First-principles data

Be2Hg2STe3 (Pmm2, no. 25), -2% biaxial strain in the (001) plane / r2SCAN / calculated lowest direct bandgap 0.440 eV
NbO (Pm-3m), -0.5% uniaxial strain along [111] / MS2 / average volume per atom 12.4 Å^3/atom; vs experimental value: unstrained NbO (Pm-3m): volume 12.44 Å³/atom (diffraction)
CsK2LaI6 (R3, no. 146) / SevenNet-0 (machine-learned potential) / average volume per atom 56.1 Å^3/atom
AlGaNP (P1, no. 1), +1.5% uniaxial strain along [100] / r2SCAN (remark: without LO-TO splitting) / highest phonon wavenumber at q = 0 (without LO–TO splitting) 672 cm⁻¹
Ag4ICl3 (Pm-3m, no. 221) / vdW-DF3-opt2 / average electron effective mass 0.23 m0
PtPdSe4 (P21/c, no. 14) / HSE06 / calculated band gap Eg 1.04 eV
HfMoTe4 (P2, no. 3) / r2SCAN+rVV10 / mean density of states in a window of roughly ±0.4 eV centred on EF 0.613 states/eV per atom / highest phonon frequency at q = 0 for the cell used in the calculation 233.2 cm⁻¹
Al3TiRh4 (P4/mmm, no. 123) / BEEF-vdW / mean density of states in a window of roughly ±0.2 eV centred on EF 0.567 states/eV per atom
RuCoNiAl3 (P4mm, no. 99), -2% biaxial strain in the (001) plane / HSE12 / mean density of states in a window of roughly ±0.2 eV centred on EF 0.176 states/eV per atom / total energy per atom referenced to zero strain 12.88 meV/atom / average in-plane stress (tensile positive) -8.914 GPa
Mo2AuC (R3m, no. 160) / PET-OMAD-S (machine-learned potential) / bulk modulus B 223 GPa
VGa (Cmcm, no. 63), +0.75% biaxial strain in the (001) plane / r2SCAN / a 2.713 Å / length of lattice vector b 10.12 Å / unit-cell parameter c 4.085 Å / mass per unit volume 7.147 g cm⁻³ / ⟨dNN⟩ 2.534 Å / shortest bond length from V to its first coordination sphere 2.541 Å
Nb5Hf (C2/m, no. 12) / PET-OMAD-S (machine-learned potential) / E_f 0.03 eV per atom
Cu2Ga2STe3 (C2, no. 5) / LDA / calculated band gap Eg 0.30 eV
CoAuIn3 (P3m1) / optB86b-vdW / E_f -0.04 eV per atom
Rh3Cu2In (P4/mmm, no. 123), on the lattice of Rh3Zn2In / PBEsol / mean density of states in a window of roughly ±0.2 eV centred on EF 1.189 states/eV per atom / spin polarization near the Fermi level -23.46 % / largest local spin magnetic moment μ_spin 0.669 Bohr magnetons / polarization-averaged intraband plasma energy 4.809 eV / in-plane Drude plasma frequency 4.950 eV / ħω_p,c 4.514 eV
NaAlSbH (P63mc, no. 186), on the lattice of NaAlAsH / r2SCAN (remark: without LO-TO splitting) / highest phonon wavenumber at q = 0 (without LO–TO splitting) 1752 cm⁻¹